Computed values

compound, space group, case, observed, functional, remark, result
Ta3W2C4, R-3m, no spin, -, DFT (r2SCAN), -, formation energy from the elements -0.4 eV/atom
ZnFeVO4, No. 74, -, -, r2SCAN+U, -, ρ 5.25 g cm⁻³; decomposition energy (negative if stable) -4 meV atom⁻¹
LiHS·H2O, No. 36, -, -, optB86b-vdW, -, formation energy from the elements -0.9 eV/atom
LuRhPtSnSi, No. 129, -, -, DFT (r2SCAN), -, volume per atom 18 A^3/atom
Cs2CdI4 (caesium tetraiodocadmate), No. 11, -, "volume = 48.66 Å³/atom (295 K, diffraction)", DFT-PBE, -, volume per atom 54 A^3/atom
Cu2ZnB2S5, C2221, -, -, DFT-PBE, -, volume per atom 15 A^3/atom
fluoroperovskite caesium calcium fluoride, -, -, -, hybrid DFT (HSE06), -, calculated minimum direct band gap 9.24 eV
Li2CoTeO6, P1, -, -, r2SCAN+U, the magnetic order is undecided, largest atomic magnetic moment 0.91 μB; μ_0M_s 0.11 T; magnetic energy difference ΔE = E_other − EFM (lowest-energy other order) 0.0 meV per magnetic atom
Ca7Fe2O10, No. 166, -, -, DFT (r2SCAN), -, volume per atom 13 A^3/atom
La3HgN, No. 221, -, -, DFT (r2SCAN), -, bulk modulus B 70 GPa
NiSeO4 (nickel(II) selenate), No. 63, -, -, r2SCAN+U, -, largest atomic magnetic moment 1.72 μB; μ_0M_s 0.00 T; magnetic energy difference ΔE = E_other − EFM (lowest-energy other order) -12 meV per magnetic atom
EuMg2Bi2, No. 164, -, "volume = 30.90 Å³/atom (173 K, diffraction)", DFT (r2SCAN), -, volume per atom 31 A^3/atom